First-principles data

Cd4Mg2SeS5 in P3m1, No. 156 by DFT-LDA → electron band mass 0.15 mₑ
NbW3TiN5 in P3m1, No. 156 by MACE-MPA-0 (machine-learned potential) → C44 140.1 GPa, Hill-averaged Poisson ratio 0.307, polycrystalline P-wave velocity 7.174 km s⁻¹, aggregate shear-wave velocity VS 3.788 km s⁻¹, Debye temperature (elastic) 585.0 K
rock-salt LiCl in Fm-3m by GW (G0W0 from LDA) → calculated minimum direct band gap 9.204 eV; vs experiment: band gap = 9.4 eV (rock salt, mostly low-temperature values)
Ti3C2Si MAX phase, (0001) plane strained biaxially by -1.6% by DFT (PBE) → strain perpendicular to the (0001) plane 0.914 %
AlB7N6P2 in Pm, No. 6, P = 1.5 GPa by GFN1-xTB (tight binding) → N(E) within ~0.4 eV of EF 0.178 states/eV per atom
Mg2SnSiN4 in I-4, No. 82, under uniaxial strain of +0.8% in the [001] direction by DFT-LDA → average volume per atom 12 Å3/atom
PdAuSn8 in C222, No. 21 by DFT (PBE) → N(E) within ~0.2 eV of EF 0.374 states/eV per atom
BeZnSTe in Cm, No. 8, +1.6% biaxial strain parallel to (001), zero out-of-plane strain by r2SCAN meta-GGA (remark: doubtful) → direction-averaged hole mass mh (harmonic mean) 0.347 mₑ
AgCuAs2S2 in Pmn2_1, No. 31, (001) plane strained biaxially by +1% by r2SCAN meta-GGA (remark: doubtful: so small a gap may close between the k-points) → calculated band gap 0.1 eV
wurtzite ZnS, under uniaxial strain of -1.2% in the [11-20] direction by PBEsol+D3(BJ) → direction-averaged hole mass mh (harmonic mean) 0.450 mₑ, total energy per atom referenced to zero strain 0.766 meV atom⁻¹, σ (uniaxial, tension positive) -1.000 GPa; vs experiment: unstrained ZnS (P63mc): hole mass = 1.4 m_e (along c, top)
zinc-blende CdTe in F-43m, No. 216, under uniaxial strain of +1% in the [111] direction by DFT (PBEsol) → total energy per atom referenced to zero strain 0.499 meV atom⁻¹, σ (uniaxial, tension positive) 0.520 GPa
GeBi2Sb2Se7 in P3m1, No. 156 by HSE06@PBE (remark: doubtful: the step to a band edge, which was taken from another method's bands, may not hold here) → calculated minimum direct band gap 0.337 eV
Ge3Sn3N8 in R-3m, -2% biaxial strain in the (11-20) plane by DFT (PBEsol) → lattice parameter a 6.048 Å, c lattice constant 14.66 Å, D_calc 7.246 g/cm³, mean nearest-neighbour distance 1.953 Å, shortest N nearest-neighbour distance 1.849 Å, first-shell N bond distance (max.) 2.147 Å
ScAl3C3 in P6_3/mmc, No. 194, under uniaxial strain of +0.5% in the [0001] direction by HSE03 (remark: doubtful: the step to a band edge, which was taken from another method's bands, may not hold here) → calculated minimum direct band gap 2.172 eV
Rb5PI2 in P4/mmm, No. 123 by DFT (PBE) (remark: doubtful: it includes the strain energy of another functional's geometry) → formation energy from the elements -0.7 eV atom⁻¹
Hf3VO8 in Pmmm, No. 47 by vdW-DF-cx (remark: doubtful) → N(E) within ~0.4 eV of EF 0.213 states/eV per atom, degree of spin polarisation around EF 99.80 %